ordered Sn₀.₂₅Ge₀.₂₅Si₀.₅O₂ (Pmmm) | DFT-r2SCAN | atomic volume: 9.3 A^3/atom
cubic CsSnI₃ | DFT-r2SCAN | atomic volume: 48.7 A^3/atom [experiment: CsSnI3 (Pnma): volume 43.59 Å³/atom (300 K, diffraction)]
LiBiMoO₆ (Imma) | DFT-PBEsol | atomic volume: 15.8 A^3/atom
SnPbSeTe (P21/m), -1.2% biaxial strain in the (100) plane | DFT (LDA) | atomic volume: 28.2 A^3/atom
K₂SeBr₆ (Fm3̄m) | DFT-r2SCAN | atomic volume: 32.2 A^3/atom [experiment: volume 30.91 Å³/atom (diffraction)]
GeSi₁₁ (Pmm2), uniaxial strain ∥ [010]: +1% | GFN1-xTB (tight binding) | atomic volume: 22.3 A^3/atom
Bi5SbSe2Te7 (P3m1), +0.5% biaxial strain in the (0001) plane | PET-OMat-S+D3(BJ) (machine-learned potential) | atomic volume: 32.3 A^3/atom
GeSi₅ (Imm2), under 4 GPa | PET-OMat-S (machine-learned potential) | atomic volume: 20.0 A^3/atom
SrCu₂As₂ (P3̄m1) | DFT-PBEsol | atomic volume: 20.1 A^3/atom
Ga₅AlN₆ (R3) | GFN1-xTB (tight binding) | atomic volume: 12.8 A^3/atom
Cs₂SrGeI₆ (P4/mmm), under 1.5 GPa | DFT-PBE | atomic volume: 45.3 A^3/atom
norsethite BaMgC₂O₆ (R3̄m), initial structure: R3̄m | MACE-MPA-0 (machine-learned potential) | atomic volume: 12.8 A^3/atom [experiment: volume 12.21 Å³/atom (diffraction)]
NaCl-type YS | r2SCAN+rVV10 | atomic volume: 20.9 A^3/atom [experiment: volume 20.65 Å³/atom (diffraction)]
ordered W₀.₇₅Mo₀.₂₅S₂ (Imm2) | DFT (LDA) | atomic volume: 17.0 A^3/atom
Mg₂GeO₄ (Fd3̄m), -1% (110) biaxial strain | rigid-ion Morse (force field) | atomic volume: 10.2 A^3/atom [experiment: unstrained Mg2GeO4 (Fd-3m): volume 10.01 Å³/atom (diffraction)]
NbO (Pm3̄m), -2% (001) biaxial strain | MACE-MPA-0 (machine-learned potential) | atomic volume: 12.4 A^3/atom [experiment: unstrained NbO (Pm-3m): volume 12.44 Å³/atom (diffraction)]
In₂SSe₂ (P3m1) | PBE+D3(BJ) | atomic volume: 24.5 A^3/atom
Be2BiI (P3m1) | PET-OMat-S+D3(BJ) (machine-learned potential) | atomic volume: 25.2 A^3/atom
ordered GaSe₀.₅S₀.₅ (P6̄m2) | r2SCAN+D4 | atomic volume: 23.1 A^3/atom
BP (P-6m2), started as WC type | PBE+D3(BJ) | atomic volume: 10.0 A^3/atom [experiment: BP (F-43m): volume 11.68 Å³/atom (diffraction)]
In₃La (Pm3̄m) | PET-OMAD-S (machine-learned potential) | atomic volume: 26.0 A^3/atom
ordered BeZnS₀.₅Te₁.₅ (Cm) | DFT-PBEsol | atomic volume: 22.6 A^3/atom
ZrCrN₂ (P4/mmm), +2.25% (001) biaxial strain | DFT-r2SCAN | atomic volume: 11.3 A^3/atom
ordered Si₀.₅Ge₀.₅ (Pm) | DFT-PBE | atomic volume: 22.1 A^3/atom
ordered Sn₀.₃₇₅Si₀.₁₂₅Ge₀.₅ (Amm2), uniaxial strain ∥ [001]: +0.8% | GFN1-xTB (tight binding) | atomic volume: 26.1 A^3/atom
TiSn₃S₈ (Pm) | PBE+D3(BJ) | atomic volume: 21.7 A^3/atom
SnGe (F-43m) | AM05 | atomic volume: 28.6 A^3/atom
B₂AsSb (P4̄m2) | DFT-r2SCAN | atomic volume: 15.9 A^3/atom
ZnSnN₂ (Pmn2₁) | SevenNet-l3i5 (machine-learned potential) | atomic volume: 14.1 A^3/atom
ordered Ge₀.₈Si₀.₂ (C2/m), -1.6% (100) biaxial strain | GFN1-xTB (tight binding) | atomic volume: 23.4 A^3/atom
HfSSe (P3m1) | DFT (LDA) | atomic volume: 22.0 A^3/atom
beta-quartz SiO₂, -2% (112̄0) biaxial strain | DFT-PBE | atomic volume: 13.9 A^3/atom [experiment: unstrained SiO2 (P6222): volume 13.23 Å³/atom (diffraction)]